Computed values

Formula & Space group & Case & Theory & Result & experiment \\
\hline
YCo3GeB & P6/mmm & (10-11) surface & DFT-r2SCAN & electron work function 3.92 eV & - \\
NaAsTe2 & C2/c & - & r2SCAN+rVV10 & mass per unit volume 4.82 g/cm3; energy relative to the most stable decomposition products 25 meV per atom; cohesion energy 2.72 eV/atom & - \\
Bi$_2$TlF$_7$ & Cmmm & - & DFT-HSE06 & computed electronic band gap 4.96 eV & - \\
cubic rubidium hexaiodostannate & - & - & r2SCAN+rVV10 & net magnetization 0.00 μ_B/atom & - \\
TlAsO$_2$ & Cc & (310) facet & DFT-r2SCAN & surface energy 0.16 J m⁻² & - \\
Au$_3$Fe & P4/mmm & - & DFT-r2SCAN & E$_f$ 0.12 eV/atom & - \\
Ga$_2$Ti$_6$N & P$\bar{3}$m1 & (20$\bar{2}$1) facet & DFT-r2SCAN & surface energy 1.85 J m⁻² & - \\
Ru$_2$Nb & P6$_3$/mmc & - & DFT-r2SCAN & shear elastic modulus 67 GPa; elastic modulus (E) 186 GPa & - \\
NiFe$_3$N & Pm$\bar{3}$m & - & r2SCAN+DMFT at 600 K with a fixed double counting & magnetic-ion character at the poorer band edge in DMFT, set to 0 if gapless or if a wide band determines the gap 0.00 %; DMFT average long-lived local moment per Fe atom 1.43 Bohr magnetons & - \\
ordered MgGeAs$_{1.5}$P$_{0.5}$ & C2 & - & DFT-HSE06 & computed smallest valence-to-conduction band separation at the same k-point 1.77 eV; computed band-gap energy (incl. SOC) 1.73 eV & - \\
SnAg$_2$Se$_2$S & Cmc2$_1$ & (100) facet & DFT-r2SCAN & ionisation energy 5.56 eV & - \\
Al$_5$C$_3$N & P6$_3$mc & (21$\bar{3}$0) facet & DFT-r2SCAN & surface energy 1.84 J m⁻² & - \\
Ruddlesden-Popper Fe$_2$Sr$_3$O$_6$ & - & - & DFT-HSE06 & computed smallest valence-to-conduction band separation at the same k-point 3.60 eV; mass per unit volume 5.16 g/cm3; energy relative to the most stable decomposition products -14 meV per atom & - \\
LiCl & P63mc & - & DFT-r2SCAN & atomic volume 20.4 Å3/atom & LiCl (Fm-3m): volume 17.00 Å³/atom (diffraction) \\
Zr2Fe3Si & P63/mmc & - & DFT-r2SCAN & largest local moment 2.23 Bohr magnetons; magnetization 0.59 T; magnitude of the spin polarization at the Fermi level 31 %; lowest energy among non-FM spin configurations, referenced to FM 9 meV per magnetic atom & - \\
Fe2Ir3 & I4/mmm & - & DFT-r2SCAN & mass per unit volume 17.01 g/cm3; energy relative to the most stable decomposition products 50 meV per atom; cohesion energy 6.26 eV/atom; D(E$_F$) 0.78 per eV per atom & - \\
NdSb & P4/mmm & - & r2SCAN+rVV10 & mass per unit volume 7.71 g/cm3; energy relative to the most stable decomposition products 326 meV per atom; D(E$_F$) 0.29 per eV per atom & - \\
SbAsTe$_3$ & C2/m & - & r2SCAN+rVV10 & E$_f$ -0.05 eV/atom & - \\
scandium(III) selenide (Sc$_2$Se$_3$) & Fddd & (100) facet & r2SCAN+rVV10 & surface energy 0.61 J m⁻² & - \\
full-Heusler BiAuSr$_2$ & - & share: 10 & HSE06 with 10% exact exchange & HSE06 band gap with 10% exact exchange 0.50 eV & - \\
monoclinic sulfur hexafluoride & - & - & evGW0 & computed electronic band gap 13.51 eV & - \\
NaCl-type potassium iodide & - & - & r2SCAN+rVV10 & net magnetization 0.00 μ_B/atom & - \\
CoTi$_2$ & Fd$\bar{3}$m & - & DFT-r2SCAN & largest local moment 0.83 Bohr magnetons; magnetization 0.00 T; magnitude of the spin polarization at the Fermi level 0.00 %; lowest energy among non-FM spin configurations, referenced to FM -14 meV per magnetic atom & - \\
Sr3Rh4Pb13 & Pm-3n & - & DFT-r2SCAN & atomic volume 26.5 Å3/atom & volume 25.40 Å³/atom (diffraction) \\